Simulation summary

[r²SCAN+rVV10] Mn2ZnAs2 (C2/m, #12): volume = 20 Å³ per atom [experiment: Mn2ZnAs2 (P-3m1): volume 19.13 Å³/atom (diffraction)]